Simulation summary

crystal & space group & system & theory & remark & result & measured \\
\hline
Tl$_{2}$MnGeCl$_{6}$ & No. 148 & (10$\bar{1}$0) face, 8.3 Å film & LDA & not the ground state & electron affinity χ 3.6 eV & - \\
BaPdZnSb$_{2}$ & No. 129 & (110) face, 7.1 Å film & vdW-DF2 & - & calculated bandgap 0.0 eV & - \\
Hf$_{2}$GaN & No. 166 & (11$\bar{2}$0) face, 7.9 Å film & HSE06 & - & E$_{vac}$ − E$_{F}$ 3.5 eV & - \\
ZrSe2 & P-6m2 & sheet, 3 layers & HSE03 & doubtful & electron affinity χ 5.5 eV & ZrSe2 (P-3m1): electron affinity = 5.02 eV ((001) face, photoemission threshold minus known band gap) \\
PtPbAsO$_{6}$ & No. 149 & neutral arsenic self-interstitial (As$_\text{i}$), 27-atom cell, from the pure elements & MACE-MPA-0 (machine-learned potential) & - & E$_{f}$ 0.0 eV & - \\
Li2ZnGeS4 & Pc & - & DD-RSH-CAM & - & calculated largest spacing between adjacent energy levels near the Fermi level 4.766 eV; calculated occupied-unoccupied gap 4.766 eV & band gap = 3.49 eV (β, monoclinic) \\
CeMnNi$_{4}$ & No. 216 & cerium-site samarium (Sm$_\text{Ce}$), 1 in 4 & TASK & doubtful: the run may have ended in a false, metastable or unconverged electronic or spin state & spin polarisation in the vicinity of the Fermi level -18.30 %; total magnetization of the cell 26.33 μB & - \\
Sr2CuGa & R3m & (11-20) surface, 8.7 Å film & r2SCAN & - & density of states N(E) averaged over approximately E$_{F}$ ± 0.2 eV 0.802 states/eV per atom & - \\